First-principles data

Compound, Space group, Case, Functional, V/N [A^3/atom], measured
trigonal C4 Mo1 Si2 Ti1, P3m1, -, DFT (PBEsol), 11.6, -
LuAuGe, P63mc, -1% uniaxial strain along [1-100], PET-OMAD-S (machine-learned potential), 19.4, unstrained LuAuGe (P63mc): volume = 19.68 Å³/atom (diffraction)
K3BAs2, C2/c, -, BEEF-vdW, 32.8, -
orthorhombic Al1 Co3 W2, Cmmm, -, hybrid DFT (HSE06), 12.2, -
LiCaSb, P4/nmm, -, PET-MAD-S 1.6 (machine-learned potential), 25.1, -
Ni3S, Cmcm, +3% biaxial strain in the (001) plane, PET-OMat-S (machine-learned potential), 11.9, -
trigonal Fe2 Sb2 Sr1, P-3m1, -, MS-B86bl, 24.7, -
cubic Ag1 As1 Ca2, Fm-3m, -, r2SCAN+D3(BJ), 23.4, -
CaAg4P2, Cmmm, -0.8% biaxial strain in the (001) plane, vdW-DF-C09, 17.9, -
orthorhombic Nb1 P1 Si1 W1, Imm2, -, DFT (r2SCAN), 15.5, -
cubic ordered Hg0.25Zn0.75Se, P-43m, -, DFT (PBEsol), 23.8, -
monoclinic Ag2 S2 Se2 Si1 Zn1, C2, -, MACE-MPA-0 (machine-learned potential), 23.2, -
NbWMo2, F-43m, -, PET-OMAD-S (machine-learned potential), 15.9, -
orthorhombic N4 Nb1 Sc3, Cmmm, -, DFT (r2SCAN), 11.1, -
B1 ZrN, -, +1.2% uniaxial deformation along [001], DFT (PBEsol), 11.9, unstrained ZrN (Fm-3m): volume = 11.99 Å³/atom (diffraction)
tetragonal Ga1 Gd3 O1, P-4m2, -, DFT (PBEsol), 20.7, -
Na3Ag2AuF6, C2/m, -, PET-MAD-S 1.6 (machine-learned potential), 15.1, -
tetragonal Ge1 Pd5 Y1, P4/mmm, -, hybrid DFT (HSE06), 16.8, -
YScIn2N4, P4mm, -3% uniaxial strain along [001], DFT (PBEsol), 12.6, -
monoclinic Ir5 Rh1 Si4, C2/m, under biaxial strain of +3.6% in the (001) plane, DFT (PBEsol), 14.7, -
orthorhombic Fe1 Ga12 Ru3, Amm2, under biaxial strain of +3.6% in the (001) plane, HISS, 17.6, -
tetragonal La1 Lu1 S2, P4/mmm, -, hybrid DFT (HSE06), 22.5, -
orthorhombic Ba2 Bi1 Sb2, Immm, -, MACE-MPA-0 (machine-learned potential), 37.4, "volume = 36.55 Å³/atom (293 K, diffraction)"
monoclinic Al1 La1 S1 Se1, Pm, under biaxial strain of -1.6% in the (001) plane, DFT (PBEsol), 22.4, -